Computed values

When the (100) surface plane of orthorhombic CuTa₂O₆ in #44 (8.5 Å slab) is calculated with hybrid DFT (HSE06), the ⟨d_NN⟩ is 1.883 Å, the film thickness measured between the outermost atomic centers is 8.290 Å and the smallest interatomic separation is 1.805 Å.

We ran PBEsol+DMFT on MgHfTi2O7 in C2 and found that its largest paramagnetic-state d-shell local moment at long times is 0.000 μB and its maximum equal-time d-shell moment is 1.193 μB.

We ran optB86b-vdW on the (110) surface plane of alpha-LiBi (21.3 Å slab) and found that its E_vac − E_F is 3.91 eV.

When trigonal Sc₆Pb₂S in #164 is calculated with MACE-MPA-0 (machine-learned potential), the C44 is 28.12 GPa, the Γ-point frequency of the computational cell's topmost phonon branch is 358.3 1/cm, the Poisson's ratio from the Hill-averaged bulk and shear moduli is 0.315, the longitudinal acoustic velocity (polycrystalline average) is 4.224 km s⁻¹, the shear sound speed (polycrystalline) is 2.195 km s⁻¹ and the Debye temperature from elastic wave velocities is 257.2 K.

When a neutral Zn antisite on the Pt site (site 3 of 3) in orthorhombic Pt₅PdZn₂ in #55 (32-atom supercell) is calculated with HSE03, the DOS within ~0.4 eV of E_F is 0.621 states/eV per atom.

Experimentally, GaTe (C2/m) has an ionisation energy of 4.95 eV. We ran GAM on a two-dimensional crystal of rhombohedral GaTe in #166 (2-layer slab) and found that its valence band maximum below the vacuum level is 4.80 eV.

We ran PET-OMat-S (machine-learned potential) on orthorhombic Pb₈Se₃S₃Te₂ in #22 and found that its volume per atom is 30.3 Å3/atom.

We ran rigid-ion Morse (force field) on the (001) surface plane of monoclinic ZrTiO₄ in #12 (7.2 Å slab) and found that its specific surface energy is 2.60 J/m2.

When the (110) surface plane of cubic MnCoPtGa in #216 (8.4 Å slab) is calculated with HSEsol (remark: doubtful: it includes the strain energy of another functional's geometry), the specific surface energy is 1.90 J/m2.

We ran DFT (PBEsol) on YCuP in P-6m2 and found that its C13 is 59.41 GPa, its C33 is 178.5 GPa, its C44 is 83.63 GPa, its Poisson's ratio from the Hill-averaged bulk and shear moduli is 0.221, its longitudinal acoustic velocity (polycrystalline average) is 6.230 km s⁻¹ and its shear sound speed (polycrystalline) is 3.729 km s⁻¹.

We ran DFT (r2SCAN) on a neutral native O interstitial in orthorhombic NiO₂F in #20 (32-atom supercell) and found that its displacement d_max of the most displaced host atom is 0.612 Å.

When the (0001) surface plane of trigonal Pt₈Ag in #162 (20.4 Å slab) is calculated with MS1, the calculated electronic band gap is 0.00 eV.

We ran hybrid DFT (HSE06) on a neutral Ge antisite on the Sn site (next to 3 Ge and 1 Sn) in monoclinic SnGe in #8 (36-atom supercell, Ge-rich conditions) (remark: doubtful: it includes the strain energy of another functional's geometry) and found that its E_form is 0.24 eV.

We ran HSEsol on Nb-site Mn (6-fold site) in tetragonal Nb₃Si₂ in #127 (1 out of 18) and found that its DOS within ~0.4 eV of E_F is 0.390 states/eV per atom, its near-E_F spin polarization is -1.81 %, its total spin moment per cell is 4.543 μB and its maximum local spin moment is 3.889 μB.

When orthorhombic YRu₂AsP in #42 is calculated with hybrid DFT (HSE06), the DOS within ~0.4 eV of E_F is 0.270 states/eV per atom.

We ran DFT (LDA) on a neutral S-site vacancy in trigonal HfZrTaS₆ in #149 (27-atom supercell) and found that its DOS within ~0.4 eV of E_F is 0.428 states/eV per atom.

When trigonal TlMnVCl₆ in #149 is calculated with DFT (r2SCAN), the E_f is -1.52 eV atom⁻¹.

When S-site F in trigonal NbS in #156 (1 out of 18) is calculated with GAM, the DOS within ~0.4 eV of E_F is 0.668 states/eV per atom.

When rhombohedral Co₂TiSnO₆ in #146 is calculated with DFT (PBEsol), the DOS within ~0.4 eV of E_F is 0.545 states/eV per atom, the near-E_F spin polarization is -98.47 %, the maximum local spin moment is 2.512 μB and the ΔE_mix vs. R-3 CoTiO₃ and R-3 CoSnO₃ is 29.16 meV atom⁻¹.

When Ir-site Pt in Cu3Au-type TaIr₃ (1 out of 24) is calculated with MS-B86bl (remark: doubtful: it includes the strain energy of another functional's geometry), the substitutional energy is -0.02 eV.

We ran r2SCAN+D3(BJ) on a neutral In vacancy in InAl5PAs5 in P3m1 (48-atom cell) and found that its total spin moment per cell is 0.998 μB and its maximum local spin moment is 0.420 μB.

Experimentally, YNbO4 (C2/c) has an optical gap of 4.4 eV (at an unstated temperature, from Tauc plots of transmittance, on a single crystal). When Nb-site As in monoclinic YNbO₄ (1 out of 4) is calculated with DSH, the calculated largest eigenvalue gap in the neighborhood of the Fermi level is 6.839 eV and the calculated gap between the highest occupied and lowest unoccupied levels is 6.839 eV.

When Co-site Ni in L21 MnCo₂Ge (1 out of 16) is calculated with DFT (PBEsol) (remark: doubtful: the smearing may have much effect on the result), the total spin moment per cell is 40.82 μB.

When monoclinic Cd₃Zn₃S₂TeSe₃ in #6 is calculated with Stillinger-Weber (force field), the bulk modulus K is 65 GPa.